When Sc12In3Sn [P4/mmm] is calculated with r2SCAN meta-GGA, the lattice constant a is 4.523 Å and the lattice constant c is 18.07 Å.

We ran r2SCAN meta-GGA on MgLaRu2Ge2 [P4mm] and found that its lattice constant a is 4.304 Å and its lattice constant c is 6.463 Å.

We ran DFT (PBEsol) on Co2NiAl [R3m] and found that its lattice constant a is 2.562 Å and its lattice constant c is 47.08 Å.

We ran DFT (PBEsol) on CeTe2 [P4/nmm] and found that its lattice constant a is 4.443 Å and its lattice constant c is 8.871 Å. Experiment gives CeTe2 (P4/nmm) a = 4.52, c = 9.12 Å (Cu2Sb type).

When H substituting for O (1-fold site) in α-V2O5 [Pmmn] (10% H) is calculated with r2SCAN meta-GGA, the lattice constant a is 3.600 Å, the lattice constant b is 11.66 Å and the change in volume per atom is -4.249 %.

We ran r2SCAN meta-GGA on BaSr2Ag6 [P6/mmm] and found that its lattice constant a is 8.306 Å and its lattice constant c is 4.168 Å.

We ran r2SCAN meta-GGA on Ta7Mo [P2/m] and found that its lattice constant a is 2.870 Å, its lattice constant b is 9.242 Å and its lattice constant c is 5.427 Å.

When a substitutional Ba impurity at the Fr site (BaFr) in Fr2Pd3Te4 [Fmmm] (1 in 8) is calculated with r2SCAN meta-GGA, the lattice constant a is 6.929 Å, the lattice constant b is 11.90 Å, the lattice constant c is 15.26 Å, the mean distance from the doped site to its 17 nearest neighbours is 4.103 Å and the change in volume per atom is -1.529 %.

When CdZn2S2Se [P63mc] is calculated with HSE06 hybrid DFT, the lattice constant a is 4.002 Å and the lattice constant c is 19.75 Å.

We ran r2SCAN meta-GGA on CuTiZrS4 [Imma] and found that its lattice constant a is 7.134 Å, its lattice constant b is 7.306 Å and its lattice constant c is 10.19 Å.

We ran r2SCAN meta-GGA on CaAuP [P63/mmc] and found that its lattice constant a is 4.264 Å and its lattice constant c is 7.945 Å. As measured, CaAuP (P63/mmc) has a = 4.245, c = 7.87 Å (diffraction).

When a substitutional Si impurity at the Al site (SiAl) (next to 9 Al and 3 Cu) in CoCuAl4 [P3m1] (1 in 16) is calculated with r2SCAN meta-GGA, the lattice constant a is 2.746 Å, the lattice constant c is 12.56 Å, the mean distance from the doped site to its 12 nearest neighbours is 2.717 Å and the change in volume per atom is -0.740 %.

When a substitutional W impurity at the vanadium site (W_V) in AlB2-type VB2 (25% W) is calculated with r2SCAN meta-GGA, the lattice constant a is 3.013 Å, the lattice constant c is 3.070 Å, the mean distance from the doped site to its 12 nearest neighbours is 2.332 Å and the change in volume per atom is 3.475 %.

We ran r2SCAN meta-GGA on TiMoSi4 [C2/m] and found that its lattice constant a is 13.76 Å, its lattice constant b is 3.495 Å, its lattice constant c is 7.066 Å, its density is 5.009 g/cm³, its mean distance to the nearest neighbour is 2.476 Å and its β of the conventional cell is 90.12 °.

We ran r2SCAN meta-GGA on AgIn3 [Pm-3m] and found that its lattice constant a is 6.721 Å.

We ran r2SCAN meta-GGA on MgPb2SnTe4 [P2/m] and found that its lattice constant a is 7.761 Å, its lattice constant b is 4.491 Å and its lattice constant c is 7.820 Å.

We ran r2SCAN meta-GGA on stannite Cu2HgSnSe4 [I-42m] and found that its lattice constant a is 5.872 Å and its lattice constant c is 11.47 Å. In experiments on it, a = 5.825 Å (tetragonal).

We ran r2SCAN meta-GGA on GeSiO4 [I-4] and found that its lattice constant a is 4.961 Å and its lattice constant c is 7.441 Å.

We ran r2SCAN meta-GGA on HfNbTi2O8 [Pmm2] and found that its lattice constant a is 3.896 Å, its lattice constant b is 3.903 Å and its lattice constant c is 9.840 Å.

We ran r2SCAN meta-GGA on SrMg2Y [P4/mmm] and found that its lattice constant a is 3.997 Å, its lattice constant c is 8.000 Å, its density is 2.925 g/cm³, its mean distance to the nearest neighbour is 3.389 Å and its shortest distance between two atoms is 3.308 Å.

We ran HSE06 hybrid DFT on In2AlAs3 [C2] and found that its lattice constant a is 13.32 Å, its lattice constant b is 5.958 Å, its lattice constant c is 8.429 Å, its density is 5.037 g/cm³, its mean distance to the nearest neighbour is 2.526 Å and its β of the conventional cell is 108.5 °.

We ran r2SCAN meta-GGA on a substitutional Cl impurity at the Te site (ClTe) in Zr6CuTe2 [P31m] (1 in 12) and found that its lattice constant a is 7.634 Å, its lattice constant c is 3.810 Å, its mean distance from the doped site to its 9 nearest neighbours is 2.961 Å and its change in volume per atom is -0.709 %.

We ran DFT (PBEsol) on Fe6CoSi [P4/mmm] and found that its lattice constant a is 3.941 Å and its lattice constant c is 5.551 Å.

When a substitutional In impurity at the Pt site (InPt) in MoPt2-type WPt2 (25% In) is calculated with r2SCAN meta-GGA, the lattice constant a is 2.747 Å, the lattice constant b is 4.099 Å, the lattice constant c is 8.520 Å, the mean distance from the doped site to its 12 nearest neighbours is 2.844 Å and the change in volume per atom is 5.396 %.

We ran r2SCAN meta-GGA on a substitutional P impurity at the S site (PS) (next to 3 Cd and 1 Zn) in MgCdZn2S4 [P3m1] (6.25% P) and found that its lattice constant a is 3.920 Å, its lattice constant c is 13.05 Å, its mean distance from the doped site to its 4 nearest neighbours is 2.433 Å and its change in volume per atom is -0.053 %.

We ran DFT (PBEsol) on FePd6Cu2 [Fmmm] and found that its lattice constant a is 3.880 Å, its lattice constant b is 10.88 Å, its lattice constant c is 11.60 Å, its density is 11.15 g/cm³, its mean distance to the nearest neighbour is 2.586 Å and its mean distance from Pd to its 12 nearest neighbours is 2.703 Å.

When HP-Bi2O3 is calculated with r2SCAN meta-GGA, the lattice constant a is 7.803 Å and the lattice constant c is 6.085 Å.

We ran r2SCAN meta-GGA on a substitutional Ge impurity at the Ta site (GeTa) in Ta2N [P-31m] (16.7% Ge) and found that its lattice constant a is 5.376 Å, its lattice constant c is 4.867 Å, its mean distance from the doped site to its 3 nearest neighbours is 2.485 Å and its change in volume per atom is 1.992 %.

When ScZrP2 [R-3m] is calculated with r2SCAN meta-GGA, the lattice constant a is 3.739 Å and the lattice constant c is 18.41 Å.

We ran r2SCAN meta-GGA on P substituting for S (site 1 of 3) in In6Se3S5 [R3m] (1 in 10) and found that its lattice constant a is 7.918 Å, its lattice constant c is 19.83 Å, its mean distance from the doped site to its 4 nearest neighbours is 2.576 Å and its change in volume per atom is 0.564 %.

When a substitutional Zn impurity at the Ga site (ZnGa) in chalcopyrite CuGaS2 (1 in 8) is calculated with r2SCAN meta-GGA, the lattice constant a is 5.304 Å, the lattice constant c is 10.57 Å, the mean distance from the doped site to its 4 nearest neighbours is 2.318 Å and the change in volume per atom is -0.033 %.

We ran r2SCAN meta-GGA on a substitutional Bi impurity at the Y site (BiY) (next to 1 C, 2 P and 3 S) in Y8CP3S4 [R-3m] (1 in 16) and found that its lattice constant a is 7.850 Å, its lattice constant c is 19.42 Å, its mean distance from the doped site to its 6 nearest neighbours is 2.896 Å and its change in volume per atom is 1.207 %.